hexagonal vanadium diboride
functional: rev-vdW-DF2
density of states within about 0.4 eV of the Fermi level: 0.400 states/eV per atom

hexagonal lanthanum indium oxide (P6₃/mmc), (0001) plane strained biaxially by -2.4%
functional: DFT-HSE06
strain normal to the (0001) plane: 2.825 %

GeO2 (C2221)
functional: DFT-PBEsol
volume: 16.4 Å³/atom
experiment: GeO2 (P42/mnm): volume = 9.20 Å³/atom (diffraction)

orthorhombic BaCaZnSe₃ (Cmcm)
functional: rev-vdW-DF2
hole mass (harmonic mean over directions): 0.447 m_e

monoclinic CsRbH₄N₂ (Pm)
functional: optPBE-vdW
calculated smallest direct gap: 1.953 eV

tetragonal Ti₂Sn (I4/mmm)
functional: r2SCAN+SOC
calculated band gap: 0.00 eV

monoclinic RhCu₃Ag (Cm)
functional: DFT-PBEsol
bulk modulus: 173 GPa

tetragonal YZnSn₂ (P4/nmm), (001) plane strained biaxially by +1%
functional: r2SCAN+SOC
calculated band gap: 0.00 eV